Benchmark for Li2PtAl (F-43m)

Volume: lab: 13.47 Å³/atom (diffraction) | calculated: rSCAN 13.7 Å³/atom; r2SCAN+rVV10 13.47 Å³/atom; BLYP 14.37 Å³/atom; PBEsol 13.45 Å³/atom; PET-OMat-S (machine-learned potential) 13.8 Å³/atom; PET-MAD-S 1.6 (machine-learned potential) 13.59 Å³/atom; OFR2 13.56 Å³/atom; optPBE-vdW 13.93 Å³/atom; r2SCAN 13.58 Å³/atom; r2SCAN+SOC 13.52 Å³/atom; LDA 13.14 Å³/atom; PBE 13.85 Å³/atom; HSE06 13.55 Å³/atom; PET-OMAD-S (machine-learned potential) 13.44 Å³/atom
Lattice constant a: lab: 5.996 Å (diffraction) | calculated: PBEsol 5.993 Å; r2SCAN 6.014 Å